Computed values

ZnCs2F5 (space group P4/mmm); LDA; mean atomic volume: 18.9 Å³ per atom
pyrite-type palladium diarsenide; GAM; mean atomic volume: 19.9 Å³ per atom [measured: volume = 17.87 Å³/atom (diffraction)]
Ag2HgGeS4 (space group I-4); PET-OMAD-S (machine-learned potential); mean atomic volume: 22.5 Å³ per atom
Ga3In2AlAs2Sb4 (space group C222); HSE06; mean atomic volume: 23.1 Å³ per atom
MgHgCd6S4Se4 (space group Pm); PET-MAD-S 1.6 (machine-learned potential); mean atomic volume: 26.8 Å³ per atom
Sn2Pb3SeTe4 (space group I4/mmm); LDA; mean atomic volume: 30.5 Å³ per atom
AlCdCl4 (space group P-1); PET-MAD-S 1.6+D3(BJ) (machine-learned potential); mean atomic volume: 26.9 Å³ per atom
W2Mo2SeTe7 (space group Cm); r²SCAN+rVV10; mean atomic volume: 25.2 Å³ per atom
Hg2CdSeTe2 (space group Cmc2_1); PET-MAD-S 1.6 (machine-learned potential); mean atomic volume: 33.3 Å³ per atom
GaAl2Ag4 (space group Pm); PET-MAD-S 1.6 (machine-learned potential); mean atomic volume: 16.7 Å³ per atom
Zr5NbB4C (space group C2/m); HSE03; mean atomic volume: 14.8 Å³ per atom
Co4Zr3Ge4 (space group Immm); SevenNet-0 (machine-learned potential); mean atomic volume: 15.3 Å³ per atom
Be2Pb2PAs3 (space group C2); PBEsol; mean atomic volume: 22.3 Å³ per atom
Sn2ZnNiPt2La3 (space group Amm2); PBEsol; mean atomic volume: 21.8 Å³ per atom
Hf6C5O (space group C2/m); SevenNet-0 (machine-learned potential); mean atomic volume: 12.4 Å³ per atom
NiMn3 (space group P6_3/mmc); MEAM (force field); mean atomic volume: 12.1 Å³ per atom
ordered AlP0.8Sb0.2 (space group Imm2); GFN1-xTB (tight binding); mean atomic volume: 21.9 Å³ per atom
Pt3Mo (space group P6_3/mmc); LDA; mean atomic volume: 14.7 Å³ per atom
Pt3Co (space group Pmmm); r2SCAN; mean atomic volume: 14.4 Å³ per atom [measured: Pt3Co (Pm-3m): volume = 14.06 Å³/atom (diffraction)]
Pb4TeSe3 (space group C2/m); PBEsol; mean atomic volume: 30.0 Å³ per atom
CoMg3F8 (space group C2/m); PBEsol; mean atomic volume: 11.1 Å³ per atom
CdZnMg2TeSe3 (space group Cm); PBEsol; mean atomic volume: 27.2 Å³ per atom
CoFeMn2 (space group Cm); MEAM (force field); mean atomic volume: 11.7 Å³ per atom
SnAu5 (space group C2/m); r2SCAN; mean atomic volume: 18.5 Å³ per atom [measured: SnAu5 (R32): volume = 17.88 Å³/atom (diffraction)]
Cu3NiLa3 (space group C2/m); r2SCAN; mean atomic volume: 22.7 Å³ per atom
Ge3SeTe2 (space group P3m1); r2SCAN; mean atomic volume: 26.4 Å³ per atom
CaHI (calcium hydride iodide) (space group P4/nmm); HSE06+D3; mean atomic volume: 24.1 Å³ per atom [measured: volume = 24.70 Å³/atom (diffraction)]
Cu6Ni4RhCo3 (space group Pm); PET-OMat-S (machine-learned potential); mean atomic volume: 11.5 Å³ per atom
Cu2BaGe (space group C2/m); SevenNet-l3i5 (machine-learned potential); mean atomic volume: 22.4 Å³ per atom
NiCoRu (space group I4mm); PBEsol; mean atomic volume: 11.4 Å³ per atom
Ca4SnP (space group P4/mmm); PBEsol; mean atomic volume: 30.0 Å³ per atom
Na8Mo2N4S3O (space group P1); PBEsol; mean atomic volume: 18.9 Å³ per atom